Calculations on Ni3O4 (space group Cmmm) with DFT-r2SCAN (remark: not the ground state; doubtful) yield a density of states within about 0.4 eV of the Fermi level of 0.823 states/eV per atom.
In experiments on RuGa3 (P42/mnm), the volume is 17.56 Å³/atom (diffraction). Calculations on RuGa3 (space group #136) with DFT-r2SCAN yield a volume of 17.5 Å³ per atom.
Calculations on Al2SnSe (space group I-42d) (+3% biaxial strain in the (110) plane) with DFT-HSE06 yield a calculated smallest direct gap of 1.286 eV.
With DFT-PBEsol, we obtain for Mg3Zn2O5 (space group #139) (external pressure of 3 GPa) a lowest optical phonon at the zone centre (negative if imaginary) of 113.9 cm⁻¹, a mean lattice thermal conductivity at 300 K of 15.37 W/(m K), a lattice thermal conductivity across the c axis at 300 K of 17.04 W/(m K) and a mean lattice thermal conductivity at 300 K with a single isotope of each element of 15.76 W/(m K).
With DD-RSH-CAM, we obtain for InGaB2N4 (space group #38) (+1.2% uniaxial deformation along [010]) a calculated band gap of 3.51 eV.
Calculations on LiNbIrGa (space group #216) with DFT-r2SCAN yield a mean electron mass of 0.30 electron masses.
Calculations on Y6SbAs3Se2 (space group #5) with DFT-r2SCAN yield a density of states within about 0.4 eV of the Fermi level of 0.286 states/eV per atom.
With DFT-HSE06, we obtain for BeHg2Zn2Se5 (space group #119) (+2.4% uniaxial deformation along [100]) a calculated band gap of 1.28 eV.
With DFT-r2SCAN, we obtain for orthorhombic gadolinium scandium oxide a calculated band gap of 4.43 eV.
Calculations on Tl3IBr2 (space group #71) with DFT-r2SCAN (remark: without LO-TO splitting) yield a top optical phonon of 82 cm⁻¹.
Calculations on W2IrRu (space group #123) with DFT-r2SCAN yield a density of 18.53 g/cm³, a mean distance to the nearest neighbour of 2.741 Å, a lattice constant a of 2.771 Å, a lattice constant c of 7.715 Å and a mean distance from the Ru site to its 12 nearest neighbours of 2.745 Å.
With DFT-r2SCAN, we obtain for BaNiF6 (barium hexafluoronickelate(IV)) (space group #148) a lowest optical phonon at the zone centre (negative if imaginary) of 27.63 cm⁻¹, a mean electronic relative permittivity of 2.863 and a long-wavelength refractive index (mean over directions) of 1.692.
With HISS, we obtain for Ta2Al3 (space group #12) (lattice fixed to that of V2Al3) a density of states within about 0.2 eV of the Fermi level of 0.255 states/eV per atom.
With DFT-r2SCAN, we obtain for Sn6SiO8 (space group #216) (remark: doubtful) a hole mass (harmonic mean over directions) of 1.489 m_e.
With DFT-HSE06, we obtain for CaPtBr6 (space group #148) a lowest optical phonon at the zone centre (negative if imaginary) of 61.05 cm⁻¹.
With DFT-PBEsol, we obtain for orthorhombic Cu2GeSe3 (space group Imm2) (+1% biaxial strain in the (001) plane) a lowest optical phonon at the zone centre (negative if imaginary) of 51.83 cm⁻¹.
Measurements on MnPd (P4/mmm) find a volume of 14.84 Å³/atom (diffraction). With OFR2, we obtain for MnPd (space group #123) a volume of 14.2 Å³ per atom.
With MACE-MPA-0 (machine-learned potential), we obtain for alpha-divanadium pentoxide (+3% uniaxial deformation along [010]) (remark: doubtful: it relaxed to a cell whose proportions differ from the given one's by over 8%) a lowest optical phonon at the zone centre (negative if imaginary) of 63.04 cm⁻¹.
With DFT (LDA), we obtain for In2Ga2NSb3 (space group P3m1) (+2.4% shear strain between [11-20] and [0001]) a density of states within about 0.2 eV of the Fermi level of 0.188 states/eV per atom, an energy relative to the unstrained cell of 1.049 meV/atom and a shear stress of 0.545 GPa.
With DFT-PBEsol, we obtain for K3Ag3As2 (space group R-3m) an energy of formation of -0.33 eV per atom.
With MACE-MPA-0 (machine-learned potential), we obtain for K2TeSe3 (space group #9) an energy of formation of -0.72 eV per atom.
Calculations on NaCaHgSb (space group #216) with DFT-r2SCAN yield a lattice constant a of 7.570 Å, a density of 5.902 g/cm³ and a mean distance to the nearest neighbour of 3.278 Å.
With DFT-HSE06, we obtain for NbRh2 (space group #65) a lowest optical phonon at the zone centre (negative if imaginary) of 88.24 cm⁻¹.
Calculations on K2I3Cl (space group #2) with DFT-r2SCAN yield an elastic Debye temperature of 109.2 K.
With BLYP, we obtain for CaMg2Sb2 (space group #164) (+1% uniaxial deformation along [11-20]) an energy relative to the unstrained cell of 0.612 meV/atom and a uniaxial stress, positive in tension of 0.654 GPa.
Calculations on MgHg3ZnTe5 (space group #160) (external pressure of 6 GPa) with r2SCAN+D3(BJ)-ATM yield a volume of 29.8 Å³ per atom.
Calculations on scheelite-type BaWO4 (space group I41/a) with rSCAN yield a calculated band gap of 5.11 eV.
With DFT (LDA), we obtain for O (oxygen) (space group #136) (external pressure of 3 GPa) (remark: without LO-TO splitting) a top optical phonon of 1605 cm⁻¹.
Calculations on RhAg (space group P-3m1) (on the lattice of RhPd) with DFT-HSE06 yield a calculated band gap of 0.00 eV.
With SevenNet-l3i5 (machine-learned potential), we obtain for ZnPbSb2 (space group #122) an elastic constant C11 of 43.21 GPa, an elastic constant C12 of 31.01 GPa, an elastic constant C13 of 34.74 GPa, an elastic constant C33 of 49.92 GPa, an elastic constant C44 of 12.07 GPa and a highest zone-centre vibration of the computed cell of 175.2 cm⁻¹.
With DFT-PBEsol, we obtain for In2Al2PAs3 (space group #160) (+2.25% [1-100]/[11-20] shear strain) a lowest optical phonon at the zone centre (negative if imaginary) of 41.34 cm⁻¹.
Calculations on MnNi3S4 (space group #215) with DFT (LDA) (remark: doubtful: it includes the strain energy of another functional's geometry) yield an energy of formation of -0.66 eV per atom.